formula & space group & system & functional & remark & result & experimental value \\
\hline
trigonal SrMgO2 & P3121 & - & SCAN+rVV10 & doubtful: it includes the strain energy of another functional's geometry & ΔHf -2.97 eV/atom & - \\
tetragonal In2Al2NSb3 & P-4m2 & - & GAM & - & electronic density of states near the Fermi level (within about 0.2 eV) 0.159 states/eV per atom & - \\
cubic V3RuN & Pm-3m & - & HSE06 & doubtful: it includes the strain energy of another functional's geometry & ΔHf -0.64 eV/atom & - \\
cubic Cd4SeS3 & P-43m & - & Stillinger-Weber (force field) & - & mixing energy relative to CdS and CdSe in the F-43m structure 4.061 meV/atom & - \\
rhombohedral GeSb3 & R-3m & - & HSEsol & - & mean atomic volume 27.6 Å^3/atom & - \\
rhombohedral arsenic(III) telluride & - & -1.6% biaxial strain in the (0001) plane & HISS & - & theoretical min. direct gap 0.738 eV & unstrained As2Te3 (monoclinic, C2/m): band gap 1.0 eV (0 K) \\
hexagonal FrAlTe2 & P63/mmc & - & r2SCAN & - & average electron effective mass 0.31 m_0 & - \\
tetragonal Cr3CoSn2 & P4mm & - & PET-OMat-S (machine-learned potential) & - & mean atomic volume 15.1 Å^3/atom & - \\
Na2SnGeCl6 & R3 & - & vdW-DF & - & average electron effective mass 0.95 m_0 & - \\
cubic Rb2AuBr & Fm-3m & on the lattice of Cs2AuBr & HSE06 & - & theoretical min. direct gap 3.717 eV & - \\
orthorhombic Co4GaAlSn2 & Pmmm & - & LDA & doubtful: it includes the strain energy of another functional's geometry & mixing energy relative to Co4GaAl3 and Co4GaSn3 in the Pmmm structure 31.09 meV/atom & - \\
tetragonal YPd2Ge2 & I4/mmm & - & HSE06 & - & electronic density of states near the Fermi level (within about 0.2 eV) 0.364 states/eV per atom & - \\
orthorhombic Ga5P3As2 & Imm2 & - & LDA & - & average electron effective mass 0.07 m_0 & - \\
orthorhombic PbZnS2 & Pmn21 & at 4 GPa & LDA & - & mean atomic volume 19.8 Å^3/atom & - \\
tetragonal Rb2PI5 & I4mm & - & HSE06 & - & ΔHf -0.91 eV/atom & - \\
orthorhombic In6As5Sb & Pmm2 & - & PBEsol & - & ΔHf -0.16 eV/atom & - \\
tetragonal TaMo7 & P4/mmm & - & MACE-MPA-0 (machine-learned potential) & - & lowest zone-center optical phonon frequency (negative if imaginary) 130.8 cm^-1 & - \\
tetragonal PdNiGe & P4/nmm & - & HSE06 & - & ΔHf -0.58 eV/atom & - \\
tetragonal BaNbNO2 & P4mm & - & r2SCAN & - & theoretical energy band gap 1.79 eV & BaNbNO2 (alloy, Pm-3m): band gap 1.79 eV (diffuse reflectance) \\
monoclinic In4S4TeSe & C2/m & - & HSE06 & - & average In-site bond length (6 nearest neighbors) 2.711 Å & - \\
MgZn5O6 & P-3m1 & at 3 GPa & HSEsol & - & theoretical energy band gap 3.19 eV & - \\
rhombohedral LaAlO3 & R-3c & -0.8% uniaxial strain along [0001] & r2SCAN & - & mean atomic volume 10.9 Å^3/atom & unstrained LaAlO3 (R-3c): volume 11.05 Å³/atom (diffraction) \\
NbPdPt & I4mm & - & PBEsol & - & electronic density of states near the Fermi level (within about 0.2 eV) 0.545 states/eV per atom; average vF 4.055 10⁵ m/s; Hill-averaged shear modulus GH 55.38 GPa; Hill-averaged Young's modulus 154.2 GPa; Hill-averaged Poisson ratio 0.392 & - \\
monoclinic RbLiCdO2 & C2/m & +1% biaxial strain in the (001) plane & r2SCAN & - & maximum first-shell bond length around lithium 2.105 Å; strain perpendicular to the (001) plane -0.844 % & - \\
trigonal TiMo2Se6 & P3m1 & - & HSE06+D3(BJ) & - & theoretical energy band gap 0.00 eV & - \\
tetragonal Cs2Na2SeTe & P4mm & - & LDA & - & mean atomic volume 33.9 Å^3/atom & - \\
rhombohedral ScCuS2 & R3m & - & HSE06 & - & theoretical energy band gap 1.63 eV & ScCuS2 (P3m1): band gap 1.8 eV (optical absorption) \\
tetragonal Cr5S4 & I4/m & on the lattice of V5S4 & r2SCAN & doubtful & electronic density of states near the Fermi level (within about 0.2 eV) 0.648 states/eV per atom; spin polarization P close to the Fermi level -5.78 %; maximum spin magnetic moment on a single atom 2.772 μ_B & - \\
trigonal CsScCdF6 & P312 & - & GAM & - & average electronic part of the relative permittivity 2.080; long-wavelength refractive index n∞ averaged over polarisation directions 1.442; optical birefringence (extraordinary minus ordinary) -0.047 & - \\
rhombohedral VB2 (vanadium diboride) & R-3m & - & HSE06 & - & mean atomic volume 8.1 Å^3/atom & VB2 (P6/mmm): volume 7.82 Å³/atom (diffraction) \\
SrGeNb2O8 & C2/m & -2% biaxial strain in the (001) plane & r2SCAN & - & mean atomic volume 14.6 Å^3/atom & - \\
trigonal CaInSiH & P3m1 & - & PET-MAD-S 1.6 (machine-learned potential) & - & elastic constant C44 29.37 GPa; Hill-averaged Poisson ratio 0.244; longitudinal sound velocity vl (polycrystalline) 4.944 km/s; vt (polycrystal) 2.877 km/s; Debye temperature from elastic constants 350.6 K & - \\